When TlTmTe2 [R-3m] is calculated with r2SCAN+rVV10, the ratio of bulk modulus to shear modulus is 1.63, the speed of longitudinal sound waves is 2.95 km s⁻¹, the sound velocity v_T (shear mode) is 1.71 km s⁻¹, the average sound velocity is 1.90 km s⁻¹, the θ_D is 176 K and the minimum lattice contribution to the thermal conductivity is 0.34 W/(m K). Experimentally, NbS2 (P63/mmc) has a Debye temperature of 304 K (powder, calorimetric, relaxation calorimetry). We ran r2SCAN+rVV10 on 1T-NbS2 (remark: metallic, and in good metals electrons carry most of the heat) and found that its ratio of bulk modulus to shear modulus is 1.44, its speed of longitudinal sound waves is 4.52 km s⁻¹, its sound velocity v_T (shear mode) is 2.71 km s⁻¹, its average sound velocity is 3.00 km s⁻¹, its θ_D is 332 K and its minimum lattice contribution to the thermal conductivity is 0.76 W/(m K). When Sc2IrGe [P21/m] is calculated with r²SCAN (remark: metallic, and in good metals electrons carry most of the heat), the ratio of bulk modulus to shear modulus is 2.63, the speed of longitudinal sound waves is 4.61 km s⁻¹, the sound velocity v_T (shear mode) is 2.31 km s⁻¹, the average sound velocity is 2.59 km s⁻¹, the θ_D is 293 K and the minimum lattice contribution to the thermal conductivity is 0.74 W/(m K). We ran r2SCAN+rVV10 on Sr6CuBi2 [#189] (remark: metallic, and in good metals electrons carry most of the heat) and found that its ratio of bulk modulus to shear modulus is 1.59, its speed of longitudinal sound waves is 3.16 km s⁻¹, its sound velocity v_T (shear mode) is 1.85 km s⁻¹, its average sound velocity is 2.05 km s⁻¹, its θ_D is 183 K and its minimum lattice contribution to the thermal conductivity is 0.34 W/(m K). We ran r²SCAN on MgSc3S4 [#139] (remark: metallic, and in good metals electrons carry most of the heat) and found that its ratio of bulk modulus to shear modulus is 1.63, its speed of longitudinal sound waves is 7.31 km s⁻¹, its sound velocity v_T (shear mode) is 4.25 km s⁻¹, its average sound velocity is 4.71 km s⁻¹, its θ_D is 538 K and its minimum lattice contribution to the thermal conductivity is 1.3 W/(m K). We ran r²SCAN on Y4NiPt3 [#6] (remark: metallic, and in good metals electrons carry most of the heat) and found that its ratio of bulk modulus to shear modulus is 3.26, its speed of longitudinal sound waves is 3.88 km s⁻¹, its sound velocity v_T (shear mode) is 1.81 km s⁻¹, its average sound velocity is 2.04 km s⁻¹, its θ_D is 218 K and its minimum lattice contribution to the thermal conductivity is 0.54 W/(m K). We ran r²SCAN on BiTaO4 [#30] and found that its ratio of bulk modulus to shear modulus is 2.93, its speed of longitudinal sound waves is 4.17 km s⁻¹, its sound velocity v_T (shear mode) is 2.02 km s⁻¹, its average sound velocity is 2.27 km s⁻¹, its θ_D is 282 K and its minimum lattice contribution to the thermal conductivity is 0.80 W/(m K). We ran r²SCAN on CuMgIn4S8 [#160] (remark: metallic, and in good metals electrons carry most of the heat) and found that its ratio of bulk modulus to shear modulus is 3.11, its speed of longitudinal sound waves is 4.93 km s⁻¹, its sound velocity v_T (shear mode) is 2.34 km s⁻¹, its average sound velocity is 2.63 km s⁻¹, its θ_D is 281 K and its minimum lattice contribution to the thermal conductivity is 0.69 W/(m K). We ran r²SCAN on Sr2CaO3 [#70] and found that its ratio of bulk modulus to shear modulus is 1.54, its speed of longitudinal sound waves is 6.39 km s⁻¹, its sound velocity v_T (shear mode) is 3.77 km s⁻¹, its average sound velocity is 4.18 km s⁻¹, its θ_D is 493 K and its minimum lattice contribution to the thermal conductivity is 1.2 W/(m K). When ordered Mg0.5Zn2.5Ga4 [#82] is calculated with r²SCAN (remark: metallic, and in good metals electrons carry most of the heat), the ratio of bulk modulus to shear modulus is 2.22, the speed of longitudinal sound waves is 3.99 km s⁻¹, the sound velocity v_T (shear mode) is 2.12 km s⁻¹, the average sound velocity is 2.37 km s⁻¹, the θ_D is 272 K and the minimum lattice contribution to the thermal conductivity is 0.68 W/(m K). When SrGa2P2 [#166] is calculated with r²SCAN, the ratio of bulk modulus to shear modulus is 1.35, the speed of longitudinal sound waves is 5.56 km s⁻¹, the sound velocity v_T (shear mode) is 3.39 km s⁻¹, the average sound velocity is 3.75 km s⁻¹, the θ_D is 396 K and the minimum lattice contribution to the thermal conductivity is 0.86 W/(m K). We ran r²SCAN on BaSr2ZrO5 [#71] and found that its ratio of bulk modulus to shear modulus is 2.05, its speed of longitudinal sound waves is 5.79 km s⁻¹, its sound velocity v_T (shear mode) is 3.15 km s⁻¹, its average sound velocity is 3.51 km s⁻¹, its θ_D is 410 K and its minimum lattice contribution to the thermal conductivity is 1.0 W/(m K). When Ba2Mn2S5 [C2/m] is calculated with r²SCAN, the ratio of bulk modulus to shear modulus is 1.87, the speed of longitudinal sound waves is 4.46 km s⁻¹, the sound velocity v_T (shear mode) is 2.49 km s⁻¹, the average sound velocity is 2.78 km s⁻¹, the θ_D is 285 K and the minimum lattice contribution to the thermal conductivity is 0.63 W/(m K). When CuAlCr4Te8 [#216] is calculated with r2SCAN+rVV10, the ratio of bulk modulus to shear modulus is 2.11, the speed of longitudinal sound waves is 4.08 km s⁻¹, the sound velocity v_T (shear mode) is 2.20 km s⁻¹, the average sound velocity is 2.45 km s⁻¹, the θ_D is 247 K and the minimum lattice contribution to the thermal conductivity is 0.54 W/(m K). When Tl2S5 [#19] is calculated with r2SCAN+rVV10, the ratio of bulk modulus to shear modulus is 2.51, the speed of longitudinal sound waves is 2.40 km s⁻¹, the sound velocity v_T (shear mode) is 1.22 km s⁻¹, the average sound velocity is 1.37 km s⁻¹, the θ_D is 138 K and the minimum lattice contribution to the thermal conductivity is 0.31 W/(m K). We ran r²SCAN on Sc2CoNiGa10 [P4/mmm] (remark: metallic, and in good metals electrons carry most of the heat) and found that its ratio of bulk modulus to shear modulus is 1.77, its speed of longitudinal sound waves is 5.15 km s⁻¹, its sound velocity v_T (shear mode) is 2.92 km s⁻¹, its average sound velocity is 3.25 km s⁻¹, its θ_D is 385 K and its minimum lattice contribution to the thermal conductivity is 0.97 W/(m K). We ran r²SCAN on Y2MgPt4Ga3 [P-4m2] (remark: metallic, and in good metals electrons carry most of the heat) and found that its ratio of bulk modulus to shear modulus is 3.39, its speed of longitudinal sound waves is 4.15 km s⁻¹, its sound velocity v_T (shear mode) is 1.91 km s⁻¹, its average sound velocity is 2.15 km s⁻¹, its θ_D is 242 K and its minimum lattice contribution to the thermal conductivity is 0.63 W/(m K). When Sr5AgZn4 [P4/mmm] is calculated with r²SCAN (remark: metallic, and in good metals electrons carry most of the heat), the ratio of bulk modulus to shear modulus is 1.63, the speed of longitudinal sound waves is 3.38 km s⁻¹, the sound velocity v_T (shear mode) is 1.97 km s⁻¹, the average sound velocity is 2.18 km s⁻¹, the θ_D is 211 K and the minimum lattice contribution to the thermal conductivity is 0.43 W/(m K). We ran r2SCAN+rVV10 on ordered CaTe0.5Se0.25S0.25 [#10] and found that its ratio of bulk modulus to shear modulus is 1.48, its speed of longitudinal sound waves is 4.87 km s⁻¹, its sound velocity v_T (shear mode) is 2.90 km s⁻¹, its average sound velocity is 3.21 km s⁻¹, its θ_D is 315 K and its minimum lattice contribution to the thermal conductivity is 0.64 W/(m K). When ordered ZnSn0.5Ge0.5N2 [#82] is calculated with r²SCAN, the ratio of bulk modulus to shear modulus is 2.01, the speed of longitudinal sound waves is 6.63 km s⁻¹, the sound velocity v_T (shear mode) is 3.63 km s⁻¹, the average sound velocity is 4.04 km s⁻¹, the θ_D is 521 K and the minimum lattice contribution to the thermal conductivity is 1.4 W/(m K). We ran r²SCAN on LaZn3N3 [#194] and found that its ratio of bulk modulus to shear modulus is 1.87, its speed of longitudinal sound waves is 5.92 km s⁻¹, its sound velocity v_T (shear mode) is 3.31 km s⁻¹, its average sound velocity is 3.68 km s⁻¹, its θ_D is 462 K and its minimum lattice contribution to the thermal conductivity is 1.2 W/(m K). When Mg2Ni3Zn [#194] is calculated with r²SCAN (remark: metallic, and in good metals electrons carry most of the heat), the ratio of bulk modulus to shear modulus is 2.45, the speed of longitudinal sound waves is 5.62 km s⁻¹, the sound velocity v_T (shear mode) is 2.89 km s⁻¹, the average sound velocity is 3.23 km s⁻¹, the θ_D is 405 K and the minimum lattice contribution to the thermal conductivity is 1.1 W/(m K). We ran r²SCAN on Y6C3Se2 [C2/m] (remark: metallic, and in good metals electrons carry most of the heat) and found that its ratio of bulk modulus to shear modulus is 1.49, its speed of longitudinal sound waves is 5.66 km s⁻¹, its sound velocity v_T (shear mode) is 3.37 km s⁻¹, its average sound velocity is 3.73 km s⁻¹, its θ_D is 400 K and its minimum lattice contribution to the thermal conductivity is 0.89 W/(m K). When ScNb3(PO4)6 [R3] is calculated with r²SCAN, the ratio of bulk modulus to shear modulus is 1.62, the speed of longitudinal sound waves is 6.32 km s⁻¹, the sound velocity v_T (shear mode) is 3.68 km s⁻¹, the average sound velocity is 4.08 km s⁻¹, the θ_D is 499 K and the minimum lattice contribution to the thermal conductivity is 1.3 W/(m K).